Calculated properties

Within PBE, tetragonal WO₃ (space group P4/ncc, tetragonal) is found to have a density of 6.756 g/cm³, a mean distance to the nearest neighbour of 1.829 Å, a lattice constant a of 5.338 Å, a lattice constant c of 7.999 Å and a shortest distance from W to another atom of 1.751 Å. In experiments on it, a = 5.288, c = 7.863 Å (diffraction). In experiments on WO3 (monoclinic, P21/c), the density is 7.2 g/cm³.

Within PBE+D3(BJ), WMo3S4Se4 (space group P3m1) is found to have a mean electron mass of 0.60 m_e.

Pt₂Si₃ (space group P6₃/mmc, hexagonal) (+2.4% biaxial strain in the (0001) plane) was studied in r2SCAN, where its lowest optical phonon at the zone centre (negative if imaginary) equals -34.91 cm⁻¹.

Within LDA, vacancy-ordered double perovskite Rb₂SnCl₆ (space group Fm3̄m, cubic) (remark: doubtful: it includes the strain energy of another functional's geometry) is found to have an energy of formation of -1.66 eV/atom. When it is measured, the formation enthalpy is -1.761 eV/atom (single crystal, 298 K).

Within revPBE, Mn₂PCl (space group P3m1, trigonal) (spins alternating (0001) planes) is found to have a net moment of 0.46 μB/atom.

Within r2SCAN, LiCuCl₂ (space group R3̄m, rhombohedral) (at 9 GPa) is found to have a calculated smallest direct gap of 3.216 eV.

Within PBE, La3Si7 (space group Cmmm) (remark: doubtful: it includes the strain energy of another functional's geometry) is found to have an energy of formation of -0.29 eV/atom.

Ta₂Si (space group I4/mcm, tetragonal) (-1% biaxial strain in the (100) plane) was studied in MACE-MPA-0 (machine-learned potential), where its energy relative to the unstrained cell equals 3.589 meV/atom and its mean in-plane stress, positive in tension equals -3.572 GPa.